1. AuCuIn2Sn4 in P3m1, point defect In(Sn)⁰ (next to 3 Cu), 32-atom cell: DFT (LDA) density of states N(E) averaged over approximately EF ± 0.4 eV 0.451 states/eV per atom
2. L21 Co2FeSi: DFT-PBEsol (remark: doubtful) spin polarization around the Fermi energy -66.33 %
3. V5MnRu4 in P4/mmm: DFT-PBEsol density of states N(E) averaged over approximately EF ± 0.2 eV 1.323 states/eV per atom, polycrystalline shear modulus in the Voigt-Reuss-Hill approximation 96.52 GPa, E_VRH 259.1 GPa, stiffness matrix element C11 394.9 GPa, stiffness matrix element C12 205.3 GPa, stiffness matrix element C13 221.9 GPa
4. ZrAg2 in I4/mmm: HSEsol density of states N(E) averaged over approximately EF ± 0.4 eV 0.362 states/eV per atom
5. MoPd9Ag2 in P4/mmm: HSE12s density of states N(E) averaged over approximately EF ± 0.4 eV 0.605 states/eV per atom
6. MgCd3SeTe3 in Amm2, point defect V(Se)⁰, 32-atom cell, from the pure elements: PET-OMAD-S (machine-learned potential) E_f 2.62 eV
7. Sn2PtS6 in C2/m: rev-vdW-DF2 ΔHf -0.52 eV per atom
8. La2NiTiO6 in R-3, (11-20) surface, 11.1 Å film: DFT-r2SCAN (remark: not the ground state) maximum local spin moment 1.655 μ_B
9. GaS in R-3m: r2SCAN+D3(BJ) calculated max. energy gap near EF 1.990 eV, calculated energy separation between the highest filled and lowest empty states 1.990 eV [experiment: GaS (3-layer polytype, R-3m): band gap = 2.55 eV (film, room-temperature photoluminescence)]
10. Y2Si2O7 in P21/m, point defect Cr(Si) (site 2 of 2), 1 in 8: DFT-PBEsol (remark: doubtful: two programs disagree under PBEsol) maximum local spin moment 1.510 μ_B
11. cubic ScN, point defect Li(Sc), 1 in 16: DFT-PBEsol substitution energy 5.82 eV
12. FeGa2Al6, film with its surfaces parallel to the (10-10) planes, about 12 Å thick (on the ordered crystal's own axes), with Zr for the outermost Al: DFT-PBEsol mean NN distance 2.530 angstrom, height difference Δz between the highest and lowest atoms 10.72 angstrom, dNN between a substituted site and the rest of the film 2.608 angstrom
13. CuCoCl3Br in P1: DFT-PBEsol (remark: doubtful) spin polarization around the Fermi energy -48.08 %
14. Ga5As3Sb2 in Cm, point defect Te(Sb), 1 in 6: vdW-DF2 calculated energy separation between the highest filled and lowest empty states 0.000 eV
15. Pt2In3 in P-3m1, point defect Ga(Pt), 1 in 12: DFT-PBEsol (remark: doubtful) substitution energy 1.82 eV
16. GaAlAs2 in P1, point defect Kr(i)⁰, 24-atom cell, from the pure elements: rev-vdW-DF2 (remark: doubtful: it includes the strain energy of another functional's geometry) E_f 5.42 eV
17. YCoRuGe2 in I-4m2, (100) surface, 8.1 Å film: DFT-HSE06 (remark: doubtful: it includes the strain energy of another functional's geometry) surface energy γ 2.07 J/m^2
18. Ir2ZnGa in P4/mmm, (110) surface, 8.5 Å film: vdW-DF-C09 work function 5.04 eV
19. Na2TaBiO6 in R3, point defect Pb(Na) (site 2 of 2), 1 in 8: DFT-PBEsol substitution energy 1.00 eV
20. Rb2MgFeH6 in P-3m1, (11-20) surface, 9.0 Å film: DFT-HSE06 E_vac − E_VBM 3.88 eV
21. Ti3C2O in C2/m, (010) surface, 4.5 Å film: r2SCAN+D3(BJ)-ATM work function 3.32 eV
22. Hf6InN in R-3, (11-20) surface, 12.6 Å film: optB88-vdW work function 3.79 eV
23. YScCu2O4 in P-3m1: MACE-MPA-0+D3(BJ) (machine-learned potential) frequency of the lowest Γ-point optical mode (negative values denote imaginary frequencies) 35.63 1/cm
24. Fe3Co2Pd in P4/mmm: DFT-r2SCAN a-axis lattice constant 2.798 angstrom, unit-cell parameter c 9.369 angstrom, theoretical density 8.870 g/cc, mean NN distance 2.487 angstrom, minimum interatomic distance 2.450 angstrom
25. AlB2-type YB2: vdW-DF-cx density of states N(E) averaged over approximately EF ± 0.4 eV 0.353 states/eV per atom
26. MnP-type WP, (010) surface, 6.5 Å film: DFT-r2SCAN work function 4.61 eV
27. K3ScCl6 in R-3, point defect Ti(Sc), 1 in 4: DFT-PBEsol substitution energy 2.38 eV
28. ZnP2 in Pna21, (100) surface, 13.8 Å film: HISS E_vac − E_VBM 5.63 eV
29. Pb4S3Se in Pmmn, (100) surface, 4.2 Å film: DFT-PBEsol E_vac − E_CBM 3.18 eV
30. ZrTa2WC4 in R3m, (11-20) surface, 4.7 Å film: optB88-vdW work function 4.38 eV
31. HfSnSSe3 in Pm, two-dimensional structure, 1 layer: rVV10 ΔHf -0.74 eV per atom
32. LuScNb2O8 in P2: SevenNet-0 (machine-learned potential) bulk modulus K 145 GPa